Measurements on Cu2Sb (P4/nmm) find a formation enthalpy of -2.74 kcal/mol (298 K). According to BEEF-vdW, cuprostibite (Cu₂Sb) has a formation energy from the elements of 0.04 eV/atom.

According to r2SCAN+D4, kyawthuite (BiSbO₄) in C2/c has a formation energy from the elements of -1.58 eV/atom.

In the lab, VCl3 (R-3) shows a formation enthalpy of -134 kcal/mol (BiI3 type, 298 K). According to rev-vdW-DF2, VCl3 in R-3 has a formation energy from the elements of -1.43 eV/atom.

At the HSE06+D3 level, LaOs4Sb12 in Im-3 shows a formation energy from the elements of -0.36 eV/atom.

Measurements on Mg(OH)2 (P-3m1) find a formation enthalpy of -925 kJ/mol (trigonal). According to r2SCANh, brucite Mg(OH)2 in P-3m1 has a formation energy from the elements of -1.89 eV/atom.

According to r2SCAN+rVV10, Cs₃Bi₂Br₉ perovskite has a formation energy from the elements of -1.42 eV/atom.

At the revPBE+D3 level, CsCl-type TmAu in Pm3̄m shows a formation energy from the elements of -0.87 eV/atom.

Experimentally, AuSn4 (Aea2) has a formation enthalpy of -39.5 kJ/mol (by solution calorimetry). At the PET-OMat (a learned potential that was trained on PBE), at its own relaxed structure and not DFT's level, η-AuSn₄ in Ccce shows a formation energy from the elements of -0.09 eV/atom.